| Compound | Symmetry | System | Theory | Remark | Result | lab value |
|---|---|---|---|---|---|---|
| Ge2STe | R3m, No. 160 | ε_biax = -1.5% in the (0001) plane | MACE-MPA-0 (machine-learned potential) | doubtful: it relaxed to a cell whose proportions differ from the given one's by over 8% | lowest zone-center optical phonon frequency (negative if imaginary) 61.18 1/cm | - |
| Nb2Ta5 | I4/mmm, No. 139 | ε_biax = -1.5% in the (001) plane | r2SCAN meta-GGA | - | out-of-plane strain normal to (001) 1.670 % | - |
| Cu5Pt4Co3 | P3m1, No. 156 | - | TM | - | D(E) averaged from about 0.4 eV below to about 0.4 eV above E_F 0.721 states/eV per atom; spin polarisation in the vicinity of the Fermi level -31.78 %; maximum atom-resolved spin moment 1.914 Bohr magnetons | - |
| AgPd2Mn | P4/mmm, No. 123 | under 16 GPa pressure | HSE06 hybrid DFT | - | cell volume per atom 14 Å³/atom | - |
| IrN | F-43m, No. 216 | - | DFT (PBEsol) | - | power reflection coefficient at 589 nm 68.32 % | - |
| Cu3Pd2Ni2Fe | P4mm, No. 99 | - | PET-OMat-S (machine-learned potential) | without LO-TO splitting | highest phonon wavenumber at q = 0 (without LO–TO splitting) 255 1/cm | - |
| SnMnMg | P4/nmm, No. 129 | (100)-layered antiferromagnetic order | DFT (PBEsol) | - | net magnetization 0.0 Bohr magnetons per atom | - |
| TiCuO3 | Pnma, No. 62 | - | DFT (PBEsol) | - | D(E) averaged from about 0.4 eV below to about 0.4 eV above E_F 0.538 states/eV per atom; spin polarisation in the vicinity of the Fermi level -64.26 %; maximum atom-resolved spin moment 0.572 Bohr magnetons | - |
| VInO3 | P63/mmc | - | PBEsol+SOC | - | net magnetization 0.4 Bohr magnetons per atom | - |
| Al3RhCa4 | Pmm2, No. 25 | - | SevenNet-l3i5 (machine-learned potential) | - | cell volume per atom 27 Å³/atom | - |
| AgGa2PSe2 | I-4m2 | +1% biaxial strain in the (001) plane | HSEsol | - | computed E_gap 1.1 eV | - |
| SnMnTl2Te4 | I-42m, No. 121 | - | SOGGA | - | net magnetization 0.0 Bohr magnetons per atom | - |
| TiZrCr | Imma | - | HSEsol | - | cell volume per atom 16 Å³/atom | - |
| Ni4Pt7 | P-1, No. 2 | ε_biax = -1% in the (010) plane | PET-OMat-S (machine-learned potential) | - | strain energy 2.713 meV/atom; average in-plane stress (tensile positive) -3.072 GPa | - |
| Rb2InBiBr6 | Fm-3m | on the lattice of Rb2InBiI6 | HSE06 hybrid DFT | - | computed smallest direct gap 2.471 eV; median energy of optical transitions 5.400 eV | - |
| Pt8Sn | I4/mmm | - | v2-sregTM | - | D(E) averaged from about 0.2 eV below to about 0.2 eV above E_F 0.994 states/eV per atom | - |
| Bi2Te3 | Fdd2, No. 43 | ε_biax = +1% in the (100) plane | DFT (PBEsol) | - | longest Bi bond length in the first coordination shell 3.318 Å; out-of-plane strain normal to (100) -0.872 % | - |
| Ca4SbBr5 | C2/m | +1.5% uniaxial strain along [010] | r2SCAN meta-GGA | - | cell volume per atom 34 Å³/atom | - |
| C4N5S3 | P-1, No. 2 | under 2 GPa pressure | HSE06+D3(BJ) | - | cell volume per atom 12 Å³/atom | C4N5S3 (P-1) at ambient pressure: volume = 13.91 Å³/atom (293 K, diffraction) |
| TaTiO4 | I41/a, No. 88 | under 20 GPa pressure | DFT (PBEsol) | - | D(E) averaged from about 0.4 eV below to about 0.4 eV above E_F 0.580 states/eV per atom; spin polarisation in the vicinity of the Fermi level 61.40 %; maximum atom-resolved spin moment 0.557 Bohr magnetons | - |
| Zr2PtS3Se3 | R3, No. 146 | - | MACE-MPA-0+D3(BJ) (machine-learned potential) | - | ΔH_f -1.0 eV per atom | - |
| Zr4O4TeS3 | I4mm | - | r2SCAN+D3(BJ) | - | harmonic average of the effective mass of holes over crystal directions 0.553 m₀; median energy of optical transitions 5.151 eV | - |
| Ba3SrRh2O9 | P-3m1 | - | r2SCAN meta-GGA | - | D(E) averaged from about 0.4 eV below to about 0.4 eV above E_F 0.344 states/eV per atom; spin polarisation in the vicinity of the Fermi level -93.31 %; maximum atom-resolved spin moment 1.102 Bohr magnetons | - |
| BaAl2O4 | P6322 | +2.4% uniaxial strain along [0001] | HSE06 hybrid DFT | - | cell length a 5.181 Å; cell parameter along the c axis 9.101 Å; ρ_calc 4.007 g/cm³; mean nearest-neighbor separation 1.921 Å; minimum distance from Ba to its nearest neighbors 2.923 Å; longest Ba bond length in the first coordination shell 2.991 Å | unstrained BaAl2O4 (P63): density = 3.99 g/cm³; unstrained BaAl2O4 (hexagonal P6_322, P6322): a = 5.221, c = 8.79 Å |